1. Cu₃Ni [R3̄m, no. 166]: vdW-DF-C09 DOS near EF (about ±0.2 eV) 0.511 states/eV per atom, average Fermi velocity 5.446 10⁵ m/s
2. SrS2 [Immm]: r2SCAN+D3(BJ) calculated Eg 0.85 eV [lab value: SrS2 (C2/c): band gap = 2.47 eV (nanostructure, diffuse reflectance)]
3. AgSnSb₂ [Cmmm, no. 65]: r²SCAN V/N 26.2 A^3/atom
4. ZrSi2-type hafnium digermanide, under uniaxial strain of -1% in the [001] direction: r²SCAN DOS near EF (about ±0.2 eV) 0.274 states/eV per atom, strain energy Es 1.112 meV atom⁻¹, stress along the uniaxial loading direction (positive for tension) -1.951 GPa
5. GeNbSi2C3Sn [Cm], on the lattice of GePbSi2C3Sn: r²SCAN calculated Eg 0.00 eV
6. η-Ti3N2 [R-3m], at 20 GPa: GFN1-xTB (tight binding) V/N 10.0 A^3/atom
7. Ba₂PtO₄ [Cmmm, no. 65]: TASK calculated Eg^dir 0.872 eV
8. K2PtO2 [Cmc21]: SevenNet-0 (machine-learned potential) E_f -1.08 eV atom⁻¹
9. Sn₄S₆SeTe [R3m, no. 160]: PET-OMat-S (machine-learned potential) E_f -0.33 eV atom⁻¹
10. γ-indium monoselenide, (0001) plane strained biaxially by +1.2%: r2SCAN+D3(BJ) out-of-plane strain normal to (0001) -0.909 %
11. MoWPt₈ [P4/m, no. 83]: optB86b-vdW DOS near EF (about ±0.4 eV) 0.883 states/eV per atom, excess enthalpy over a mechanical mixture of I4/m MoPt₄ and I4/m WPt₄ -0.091 meV atom⁻¹
12. V₂CuGa [P4/mmm, no. 123]: r²SCAN ρ(300 K) 16.8 μΩ cm
13. Nb₄Ni₄SiGe₃ [I4mm, no. 107]: r2SCAN+SOC DOS near EF (about ±0.4 eV) 0.693 states/eV per atom
14. PtNi₃O₆ [R3, no. 146]: GGA-PBEsol (remark: without LO-TO splitting) highest Γ-point phonon frequency 603 cm-1
15. ScB₃N₄ [P4̄3m, no. 215]: GGA-PBEsol (remark: doubtful) direction-averaged CLTE at 300 K 4.322 ppm/°C, heat-capacity-weighted average of the mode Grüneisen parameters at 300 K 1.207
16. Mn₂SiMoC₄ [P3m1, no. 156]: PET-OMat-S (machine-learned potential) elastic stiffness coefficient c44 29.76 GPa, isotropic Poisson ratio (VRH) 0.382, vL (polycrystal) 7.393 km s⁻¹, vt (polycrystal) 3.234 km s⁻¹, Debye temperature from elastic constants 487.8 K
17. InNi₂Sn [P4/mmm, no. 123]: PET-OMat-S (machine-learned potential) V/N 15.8 A^3/atom
18. BaRh₂As [R3̄m, no. 166], in the unit cell of BaRh₂Sb: GGA-PBEsol (ρλ)_ab 17.43 10⁻¹⁶ Ω m²
19. K2InBiI4Br2 [P1]: PET-OMat-S (machine-learned potential) compression modulus 11 GPa
20. SnGeO₄ [I4₁md, no. 109]: r2SCAN+D3(BJ) calculated Eg 1.92 eV
21. SrAgSi₃ [I4mm, no. 107], biaxially strained by +2.4% in the (110) plane, cell otherwise fixed: r²SCAN mean nearest-neighbour (NN) spacing 2.723 angstrom, shortest bond length from Ag to its first coordination sphere 2.606 angstrom, longest center-to-vertex distance in the Ag coordination polyhedron 2.628 angstrom
22. Au₃Hg₂In₃Te₈ [P4̄, no. 81]: GGA-PBEsol min. optical phonon freq. at Γ (imag. as negative) 15.01 cm-1
23. LaPtSi₃ [I4mm, no. 107], in the unit cell of LaPtGe₃: PET-OMAD-S (machine-learned potential) min. optical phonon freq. at Γ (imag. as negative) 60.98 cm-1
24. Pb₄GeSn₃ [Cmm2, no. 35], under uniaxial strain of +1.2% in the [001] direction: GGA-PBEsol (remark: without LO-TO splitting) highest Γ-point phonon frequency 187 cm-1